DFT results

rock-salt LiCl [Fm-3m], +1% biaxial strain in the (001) plane
functional: PBEsol
static dielectric constant: 13
lab value: unstrained LiCl (Fm-3m): static permittivity = 11.95 (tabulated)

κ-AlCo$_{3}$C
functional: r2SCAN
remark: doubtful
density of states within about 0.2 eV of the Fermi level: 0.485 states/eV per atom

rhombohedral Hf$_{3}$Sc$_{2}$C$_{4}$P [R3m]
functional: PBEsol
theoretical band gap: 0.0 eV

w-boron nitride [P6$_{3}$mc], (10$\bar{1}$0) plane strained biaxially by +2%
functional: GFN1-xTB (tight binding)
lowest optical phonon at the zone centre (negative if imaginary): 452.1 cm⁻¹

Mg4AuBi2Sb3 [Pm]
functional: PBE
remark: doubtful
density of states within about 0.2 eV of the Fermi level: 0.090 states/eV per atom

rock-salt lanthanum monosulfide, (001) plane strained biaxially by -1%
functional: PBE
density: 5.692 g/cm³
mean distance to the nearest neighbour: 2.910 Å
shortest distance from La to its first shell of neighbours: 2.910 Å
longest distance from La to its first shell of neighbours: 2.946 Å
strain normal to the (001) plane: 0.234 %
lab value: unstrained LaS (cubic, Fm-3m): density = 5.75 g/cm³

monoclinic GaInO$_{3}$ [Cm], (100) plane strained biaxially by -3%
functional: PET-OMAD-S (machine-learned potential)
energy relative to the unstrained cell: 12.88 meV/atom
mean in-plane stress, positive in tension: -5.651 GPa

rhombohedral Nb$_{3}$SrS$_{6}$ [R3m]
functional: MACE-MPA-0 (machine-learned potential)
volume: 20 Å³/atom